HSE03 gives trigonal YGa₂N₃ in P3̄m1, no. 164 a calculated direct gap E_g,dir of 2.283 eV.
LDA predicts that rhombohedral Sc₂AlN₃ in R3, no. 146 (on the lattice of In2AlN3) has a calculated direct gap E_g,dir of 2.969 eV.
HSE06 predicts that hexagonal Cs₃CuO in P6₃/mmc, no. 194 (+1% uniaxial strain along [1-100], other dimensions held) has a calculated direct gap E_g,dir of 2.449 eV.
PBE predicts that tetragonal Cs₂NaAuCl₆ in I4/mmm, no. 139 (-1.2% biaxial strain in the (110) plane) has a calculated direct gap E_g,dir of 0.960 eV.
HSE06@PBE predicts that GeCO4 in P21 (on the lattice of SiCO4) has a calculated direct gap E_g,dir of 5.746 eV.
In the lab, unstrained TaO2F (perovskite-type with empty A site, Pm-3m) shows a band gap of 4.1 eV (powder, diffuse reflectance). SCAN predicts that tetragonal TaO₂F in P4/mmm, no. 123 (+1.5% uniaxial strain along [110]) has a calculated direct gap E_g,dir of 2.743 eV.
LDA gives tetragonal Ga₂AlAs₃ in I4̄m2, no. 119 a calculated direct gap E_g,dir of 0.875 eV.
HSE06@PBE gives orthorhombic Ba₂SI₂ in Ibam, no. 72 (+3% uniaxial strain along [010]) a calculated direct gap E_g,dir of 3.592 eV.
HSE06@PBE gives KY3S3TeSe in P-6 a calculated direct gap E_g,dir of 1.835 eV.
GW (G0W0 from LDA) predicts that cubic SrZrO₃ has a calculated direct gap E_g,dir of 5.472 eV.
In the lab, Ga1.5Al0.5O3 (alloy, monoclinic beta, C2/m) shows a band gap of 5.15 eV (film, XPS energy loss onset). PBEsol gives monoclinic ordered Ga₁.₅Al₀.₅O₃ in Cm, no. 8 a calculated direct gap E_g,dir of 2.813 eV.
HSE06 gives HfZr2TiS8 in P-4m2 a calculated direct gap E_g,dir of 1.210 eV.